With DFT-r2SCAN, we obtain for Cs(NO3)2 (space group C2/c) (remark: the magnetic order is undecided) a max. atomic moment of 0.12 μB and a magnetisation μ_0M of 0.08 T.
Calculations on B2MgNi3(10-10) (space group P6_422) with DFT-r2SCAN yield an adsorption energy of intact H2S (r²SCAN) of -1.19 eV.
With DFT-r2SCAN, we obtain for Ba2Cl7Ho (space group P2_1/c) a ΔH_f of -2.84 eV per atom.
Calculations on As2Ca3Ni6Sb4 (space group Immm) with DFT-r2SCAN yield a computed band gap of 0.00 eV.
With DFT-r2SCAN, we obtain for KNaO (space group P4/nmm) a volume of 16.2 Å3/atom.
Calculations on Pt15RuSe16 (space group Fmmm) with DFT-r2SCAN yield a volume of 21.7 Å3/atom.
With DFT-PBEsol, we obtain for DyZnGa (space group P63/mmc) an energy to promote an f electron to empty band states (Hubbard-I limit) of 4.0 eV.
With DFT-PBEsol, we obtain for Ni7Si(331) (space group Fm-3m) a γ_surf of 2.57 J/m².
With HSE06+D3, we obtain for Er2SiI2 (space group R-3m) (remark: 4f moments left out) a net magnetization of 0.00 μ_B/atom.
Calculations on perovskite MoO3Sr (space group Pm-3m) with DFT-r2SCAN yield a max. atomic moment of 0.77 μB, a magnetisation μ_0M of 0.00 T, an abs(P(E_F)) of 0.00 % and a lowest energy among non-FM spin configurations, referenced to FM of -98.1 meV per magnetic atom.
Calculations on CaGa4Ir4La (space group P4/mmm) with DFT-r2SCAN yield a ΔH_f of -0.73 eV per atom.
Calculations on Ag7Cd4Ge4S16Tl (space group P1) with r2SCANh yield a net magnetization of 0.00 μ_B/atom.
With DFT-r2SCAN, we obtain for CuMgO7V2 (space group P2/c) a bulk elastic modulus of 80 GPa.
With r2SCAN+U, we obtain for Fe3Li4Ni3O16Sn2 (space group Cm) a computed band gap of 0.31 eV.
With DFT-r2SCAN, we obtain for Nb2O2(Se2O5)(SeO3)2 (space group Pc) an optical dielectric constant calculated with r2SCAN of 4.37.
Experimentally, Nb5Si3 (I4/mcm) has a volume of 16.03 Å³/atom (diffraction). With DFT-PBEsol, we obtain for Nb5Si3 (space group P6_3/mcm) a volume of 15.9 Å3/atom.
Calculations on CdGaSbTe (space group R3m) with DFT-HSE06 yield a computed smallest valence-to-conduction band separation at the same k-point of 0.69 eV and a computed band gap with SOC of 0.42 eV.
Calculations on NbP64V15 (space group C2) with DFT-r2SCAN yield a volume of 16.6 Å3/atom.
Experimentally, MgO3Ti (R-3) has a volume of 10.25 Å³/atom (diffraction). With optB86b-vdW, we obtain for geikielite (MgO3Ti) (space group R-3) a volume of 10.3 Å3/atom.
With r2SCAN+rVV10, we obtain for HfWO4 (space group C2/m) a mass per unit volume of 10.39 g cm⁻³, a decomposition energy (negative if stable) of 143 meV atom⁻¹ and an E_coh of 7.28 eV per atom.
With DFT-r2SCAN, we obtain for NiPd2Te2(010) (space group Ibam) (slab: large) an O adsorption energy (r2SCAN) of 2.48 eV.
With r2SCAN+rVV10, we obtain for MoSb2Se(102) (space group P2_1/c) an electron work function of 4.49 eV.
With DFT-r2SCAN, we obtain for Mg2PdSr (space group Cmcm) a bulk elastic modulus of 38 GPa.
With DFT-PBEsol, we obtain for NiPSc (space group Pnma) a bulk elastic modulus of 164 GPa.